ZrTa2CrC4 (R3m) by r²SCAN => magnetic moment 0.29 μB/atom
MnS2 (R-3m), on the lattice of TiS2 by r2SCAN+rVV10 => magnetic moment 1.00 μB/atom
Zn2SbMn3O8 (R-3m) by GGA-PBEsol (remark: not the ground state) => magnetic moment 0.99 μB/atom
ordered MoReS1.5Te2.5 (P3m1) by rVV10 => magnetic moment 0.03 μB/atom
Ca2CoCuO4 (Cmmm) by GGA-PBEsol => magnetic moment 0.30 μB/atom
CrAu3 (I4/mmm) by PBEsol+SOC => magnetic moment 0.00 μB/atom
LaCuSb2O7Cl (P4/mmm) by PBEsol+SOC => magnetic moment 0.09 μB/atom
MnCd2 (P4/mmm) by LDA (remark: not the ground state) => magnetic moment 1.06 μB/atom
Li2NiBr5 (Cm), +1.6% biaxial strain in the (010) plane, other dimensions held by HSE => magnetic moment 0.00 μB/atom
La2NiO4 (Cmce) by r²SCAN => magnetic moment 0.29 μB/atom
cubic perovskite SrFeO3 (Pm-3m), 120° spiral spin structure by LDA => magnetic moment 0.00 μB/atom [measured: SrFeO3 (Pm-3m): saturation moment per atom 0.7 μB (in a saturating field, 4 K, pulsed-field magnetization along [111])]
Fe2Co2Cu5Au3 (Cm) by optB88-vdW => magnetic moment 0.73 μB/atom